First-principles data

Crystal; Symmetry; Functional; Bandgap (r2SCAN, SOC not included) [eV]; measured
FrRb5F6; C2/m; DFT-r2SCAN; 6.00; -
zinc-blende silver monoiodide; -; DFT-r2SCAN; 1.82; band gap = 2.8 eV (zincblende)
NaTlCa2Cl8; P2/m; DFT-r2SCAN; 2.40; -
La3Cu3Bi4; I-43d; DFT-r2SCAN; 0.46; -
C10H10F2O4S2; P-1; DFT-r2SCAN; 4.19; -
Ca4V2O9; P-3c1; DFT-r2SCAN; 2.36; -
Na2ZnGeO4; Pc; DFT-r2SCAN; 3.31; -
SrIn2Te2Se2; Cccm; DFT-r2SCAN; 1.74; -
Cs2Al2O(OH)6; Aea2; DFT-r2SCAN; 5.29; -
elemental phosphorus (P); C2/m; DFT-r2SCAN; 2.84; P (black phosphorus): band gap = 0.3 eV (layered)
Rb4PoS; R-3m; DFT-r2SCAN; 1.85; -
chalcopyrite BeSnAs2; I-42d; DFT-r2SCAN; 0.99; -
C4H6Cl4Cu4N4; P2_1/c; DFT-r2SCAN; 0.48; -
Na2S5; Pba2; DFT-r2SCAN; 1.74; -
Ag5VS4Cl2; Amm2; DFT-r2SCAN; 0.66; -
ScGaBr4; C2/m; DFT-r2SCAN; 1.31; -
CsLiSeO3·2H2O; Cm; DFT-r2SCAN; 4.96; -
Ba2LaNbO6; P2_1/c; DFT-r2SCAN; 3.61; -
Cs2CdFe(CN)6; Fm-3m; DFT-r2SCAN; 4.71; -
Ba3Ga2Bi4; C2/c; DFT-r2SCAN; 0.26; -
TlSrI3; Cmcm; DFT-r2SCAN; 3.74; -
C6H8Cl2O4Pb2; P21/c; DFT-r2SCAN; 4.26; -
Sr2LaInTe4; P2/m; DFT-r2SCAN; 0.19; -
strontium tetraborate (SrB4O7); Pmn2_1; DFT-r2SCAN; 8.01; optical gap = 10.33 eV (orthorhombic Pmn21, optical absorption edge)
mercury(II) sulfide (HgS); P6_3/m; DFT-r2SCAN; 0.10; HgS (P3121): band gap = 2.1 eV (red form)
Tl2Ag2CdF6; C2/m; DFT-r2SCAN; 2.88; -
RbAuThSe3; Cmcm; DFT-r2SCAN; 2.01; -
In2WO6; P2/c; DFT-r2SCAN; 2.86; -
Sr4Al6PoO12; I-43m; DFT-r2SCAN; 2.84; -
RbAg2Cl3; Immm; DFT-r2SCAN; 1.87; -
La6ZnGe2S14; P3; DFT-r2SCAN; 2.33; -
Cu3Ta7O19; P6_3/m; DFT-r2SCAN; 1.40; -